Simulation summary

formula; space group; system; functional; result; lab value
Nb2C; No. 164; point defect Al_Nb, substituted fraction x = 1/18; DFT-HSE06; density of states within about 0.4 eV of the Fermi level 0.289 states/eV per atom; -
Sn2Zn2AsSb3; No. 5; -; DFT-PBEsol; volume 29.5 Å³ per atom; -
Pd2AgSb; Fm-3m; (110) surface, 9.1 Å film; AM05; work function 4.47 eV; -
alpha-MoFeO4; -; -; DFT-r2SCAN; formation energy -1.91 eV per atom; formation enthalpy = -1060 kJ/mol (298 K, Kubaschewski's thermochemical tables)
W2Mo5; I4/mmm; -; PET-MAD-S 1.6 (machine-learned potential); "elastic constant C44 99.73 GPa; Poisson's ratio (Hill average) 0.282; longitudinal speed of sound in a polycrystal 5.130 km/s; transverse speed of sound in a polycrystal 2.827 km/s; elastic Debye temperature 373.3 K"; -
PtYP(11-20) surface; No. 187; slab thickness = 10.2 Å; DFT-PBEsol; work function 4.13 eV; -
Sb4In2Se7SCl2; P1; -; PET-OMAD-S (machine-learned potential); formation energy -0.44 eV per atom; -
Sn2Rh; No. 225; point defect Sb_Sn, substituted fraction x = 1/16; SevenNet-0 (machine-learned potential); substitution energy 0.00 eV; -